First-principles data

formula; symmetry; functional; result; experiment
cubic ZrB₁₂; #225; optB86b-vdW; volume per atom 8 A^3/atom; volume 7.81 Å³/atom (140 K, diffraction)
rhombohedral NiCO₃; #167; PBE; "a 4.637 angstrom; length of lattice vector c 14.887 angstrom"; a = 4.598, c = 14.723 Å (calcite type, 299 K, X-ray diffraction)
delafossite CoPdO₂; #166; optB88-vdW; "G (polycrystalline average) 87.5 GPa; polycrystalline Young's modulus E 230 GPa; Poisson coefficient ν in the isotropic approximation 0.317; second-order elastic constant C11 316 GPa; second-order elastic constant C12 122 GPa; second-order elastic constant C13 133 GPa"; -
hexagonal Zr₅Ge₃; #193; RPBE; total magnetic moment per atom 0.0 Bohr magnetons per atom; -
monoclinic KSb; #14; SCAN; "a 7.190 angstrom; b-axis length 6.971 angstrom; length of lattice vector c 13.413 angstrom; lattice angle β 114.93 deg"; a = 7.156, b = 6.917, c = 13.355 Å (diffraction, on the paper's own axes)
cubic SrTiO₃; -; revTPSS; a 3.917 angstrom; a = 3.905 Å (perovskite, 298 K, cubic or pseudocubic cell)
scheelite ZrGeO₄; -; BEEF-vdW; "a 4.921 angstrom; length of lattice vector c 10.753 angstrom"; a = 4.871, c = 10.57 Å (scheelite)
1T-TiSe₂; -; rVV10, Reuss's bound, as under hydrostatic pressure; bulk modulus B 36 GPa; -